DFT results

r2SCAN meta-GGA predicts that orthorhombic Li$_4$Mn$_2$P$_3$ (C222, no. 21) has an average volume per atom of 16.2 A^3/atom.
r2SCAN meta-GGA gives orthorhombic Cs$_2$MgSn (Cmcm, no. 63) an average volume per atom of 48.1 A^3/atom.
r²SCANh gives Li3SbS4 (I-42m) an average volume per atom of 21.7 A^3/atom.
HSE06 hybrid DFT predicts that monoclinic Sm$_2$CuFeO$_6$ (P2$_1$/c, no. 14) has an average volume per atom of 11.3 A^3/atom.
DFT (PBE) gives Zr2WB3 (Cmcm) an average volume per atom of 12.3 A^3/atom.
DFT (PBE) predicts that monoclinic Y$_2$CoGe$_2$ (C2/m, no. 12) has an average volume per atom of 19.9 A^3/atom.
r²SCAN+rVV10 predicts that trigonal HgReCl$_6$ (P312, no. 149) has an average volume per atom of 26.4 A^3/atom.
DFT (PBE) gives monoclinic LaScNi$_4$B$_4$ (C2, no. 5) an average volume per atom of 12.3 A^3/atom.
r2SCAN meta-GGA predicts that trigonal K$_3$TmV$_2$O$_8$ (P$\bar{3}$m1, no. 164) has an average volume per atom of 16.0 A^3/atom. In the lab, it shows a volume of 16.29 Å³/atom (293 K, diffraction).
r²SCAN+U predicts that orthorhombic NiSeO$_3$·H$_2$O (Ama2, no. 40) has an average volume per atom of 11.2 A^3/atom.
r²SCAN+rVV10 gives Cs2InGaF6 (Fm-3m) an average volume per atom of 18.5 A^3/atom.
r²SCAN+U predicts that monoclinic KMn$_2$O$_4$ (C2/c, no. 15) has an average volume per atom of 12.3 A^3/atom.